PBEsol run on Cs3RbI4 (space group Pm-3m) finished: D_calc = 3.790 g cm⁻³, nearest-neighbor distance averaged over all atoms = 3.787 Å, lattice parameter along the a axis = 7.574 Å, Rb–neighbour distance averaged over the 6 closest atoms = 3.787 Å, Cs–neighbour distance averaged over the 6 closest atoms = 3.787 Å
PBE run on rhombohedral ordered Mg0.5Zn0.5Se (space group #166) (remark: without LO-TO splitting) finished: highest Γ-point phonon frequency = 259 cm⁻¹
PBEsol run on alpha-beryllium oxide, 6 GPa finished: bulk elastic modulus = 239 GPa; vs measured: BeO (P63mc) at ambient pressure: bulk modulus 220.1 GPa (298 K, isothermal)
PBEsol run on trigonal TiNb2 (space group #164), at the lattice parameters of TiW2 finished: nearest-neighbor distance averaged over all atoms = 2.694 Å, average distance from the Nb site to its 8 nearest neighbors = 2.718 Å
PBE run on zinc-blende GaP (space group F-43m), at 4 GPa finished: calculated band gap = 1.61 eV; vs measured: GaP (F-43m) at ambient pressure: band gap 2.26 eV (300 K)
PET-OMAD-S (machine-learned potential) run on hcp magnesium, 1 GPa finished: bulk elastic modulus = 39 GPa; vs measured: Mg (hcp, P63/mmc) at ambient pressure: bulk modulus 35.4 GPa (polycrystal)
LDA run on tetragonal SrAg2Si2 (space group #139) finished: density of states N(E) averaged over approximately EF ± 0.2 eV = 0.287 states/eV per atom
PBEsol run on half-Heusler zirconium nickel tin (remark: doubtful) finished: V/N = 18.6 Å³ per atom; vs measured: volume 18.91 Å³/atom (diffraction)